Computed values

Ti2Pd3 [Cmcm]; MEAM (force field); atomic volume 15.3 Å³ per atom; vs expt.: volume = 15.33 Å³/atom (diffraction)
TaNb2P3 [P-6m2]; DFT (LDA); atomic volume 15.3 Å³ per atom
sederholmite (NiSe), -1% biaxial strain in the (0001) plane; DFT-PBEsol; atomic volume 14.6 Å³ per atom; vs expt.: unstrained NiSe (P63/mmc): volume = 15.55 Å³/atom (diffraction)
zincblende InP; DFT-PBE; atomic volume 26.5 Å³ per atom; vs expt.: volume = 25.03 Å³/atom (diffraction)
BaSrPt10 [P6/mmm], +1% biaxial strain in the (0001) plane; PET-MAD-S 1.6 (machine-learned potential); atomic volume 19.2 Å³ per atom
Cu2ZnSnS4 [I-42m]; MACE-MPA-0 (machine-learned potential); atomic volume 20.4 Å³ per atom; vs expt.: Cu2ZnSnS4 (I-4): volume = 20.02 Å³/atom (293 K, diffraction)
hcp Ir; MEAM (force field); atomic volume 14.2 Å³ per atom; vs expt.: Ir (Fm-3m): volume = 14.15 Å³/atom (diffraction)
MoTiSTe3 [P3m1], -0.75% uniaxial strain along [0001]; DFT (LDA); atomic volume 23.2 Å³ per atom
ordered Cd0.75Hg0.25S0.5Se0.5 [Pm]; Stillinger-Weber (force field); atomic volume 26.3 Å³ per atom
ordered Sn1.5Ge0.5C [I-4m2]; DFT (r2SCAN); atomic volume 19.8 Å³ per atom
HfTi2CN2 [P3m1], +2.4% biaxial strain in the (0001) plane; TPSS; atomic volume 10.9 Å³ per atom
AgCoW2 [Pmmm]; MACE-MPA-0 (machine-learned potential); atomic volume 14.7 Å³ per atom